Q: What does PBEsol give for a sheet of FeSe (+0.5% biaxial strain in its plane) (remark: doubtful)?
A: The average nearest-neighbor distance is 2.286 Å, the z<sub>max</sub> − z<sub>min</sub> of the atomic positions is 2.765 Å, the smallest first-neighbour distance of iron is 2.286 Å and the maximum first-shell bond length around iron is 2.576 Å.

Task: estimate the PBEsol result for PdPtNi<sub>2</sub> (Pmm2).
Answer: magnetic moment per atom 0.5 Bohr magnetons per atom

As measured, GaN (P63mc) at ambient pressure has a volume of 11.52 Å³/atom (diffraction).
Task: estimate the PBEsol result for gallium nitride (at 8 GPa).
Answer: atomic volume 11 Å3/atom

Task: estimate the rSCAN result for SrCaAu<sub>4</sub>As<sub>4</sub> (C2/m).
Answer: electronic DOS in a window of about ±0.2 eV centered on the Fermi energy 0.161 states/eV per atom